First-principles data

| Crystal | Space group | Functional | Volume [Å^3/atom] | experiment |
|---|---|---|---|---|
| stannic sulfide | Pnma | r2SCAN+rVV10 | 22.7 | - |
| CaPt2Al2 | I4/mmm | r2SCAN meta-GGA | 18.6 | - |
| Na5Bi6Te12 | R-3m | r2SCAN+rVV10 | 32.5 | - |
| pyrochlore lutetium dititanate | - | HSE06 hybrid DFT | 11.3 | - |
| Zr15SbO7N17 | P1 | r2SCAN meta-GGA | 13.1 | - |
| Ag3Ga3W2O12 | Ia-3d | r2SCAN meta-GGA | 12.5 | - |
| BaNiC2 | P4/mmm | r2SCAN meta-GGA | 21.2 | - |
| trilithium vanadate | I-42m | r2SCAN+U | 10.5 | Li3VO4 (Pmn21): volume 10.65 Å³/atom (diffraction) |